Computed values

monoclinic Sn4SSe3 in Pm (+1% [001] uniaxial strain) was studied in PBE, where its calculated bandgap energy equals 0.63 eV. When unstrained Sn4SSe3 (alloy, Pnma) is measured, the band gap is 0.99 eV (77 K).

SrMgOS in R3m (at 16 GPa) was studied in LAK, where its calculated bandgap energy equals 3.12 eV.

orthorhombic BaBr2 was studied in HSE06@PBE, where its calculated bandgap energy equals 5.34 eV.

hexagonal Ge3C2Si in P63/mmc was studied in PBE, where its calculated bandgap energy equals 0.00 eV.

trigonal Ga4Se3S in P3m1 was studied in B3LYP, where its calculated bandgap energy equals 2.08 eV.

Within PBEsol, tetragonal V2MgO4 in I41/amd (-0.5% isotropic strain within the (001) plane) is found to have a calculated bandgap energy of 0.00 eV.

As2Sb2SeTe5 in Pm (+1% biaxial strain in the (001) plane) was studied in LDA (remark: doubtful: the gap is so narrow that the bands may be crossed or inverted), where its calculated bandgap energy equals 0.08 eV.

Within LDA, TaNbSi in P3m1 is found to have a calculated bandgap energy of 0.00 eV.

Within HSE06@PBE, tetragonal Ru2Si3 in P-4c2 (+0.75% isotropic strain within the (001) plane) is found to have a calculated bandgap energy of 0.74 eV. As measured, unstrained Ru2Si3 (high-temperature, P-4c2) has a band gap of 0.44 eV (thermal gap).

Zr2Fe in I4/mcm (+1.5% uniaxial strain along [100], other dimensions held) was studied in SCAN, where its calculated bandgap energy equals 0.00 eV. As measured, unstrained Zr2Fe (I4/mcm) has a band gap of 0 eV (a metal, no gap).

Within PBE, monoclinic Ga5As3Sb2 in Cm (biaxially strained by -2.25% in the (001) plane, cell otherwise fixed) (remark: doubtful: the gap is so narrow that the bands may be crossed or inverted) is found to have a calculated bandgap energy of 0.03 eV. In the lab, GaAs0.6Sb0.4 (alloy, F-43m) shows a band gap of 0.95 eV (298 K, E0 transition; flash-evaporated films and bulk samples, optical measurement).

monoclinic ZrCl4 in P2/c (biaxially strained by -3.6% in the (001) plane, cell otherwise fixed) was studied in PBE+D3(BJ), where its calculated bandgap energy equals 3.43 eV.

Within r2SCAN, monoclinic Ni4GeSi3 in Pm (+1.6% isotropic strain within the (001) plane) is found to have a calculated bandgap energy of 0.00 eV.

trigonal SnPb2I6 in P-3m1 (+1.5% isotropic strain within the (0001) plane) was studied in HSE06@PBE, where its calculated bandgap energy equals 2.52 eV.

A sheet of CrCl3 (+3% biaxial strain in its plane) was studied in HSE06, where its calculated bandgap energy equals 3.97 eV.

Within PBEsol, cubic ZrNF in F-43m (+0.5% [001] uniaxial strain) is found to have a calculated bandgap energy of 3.14 eV.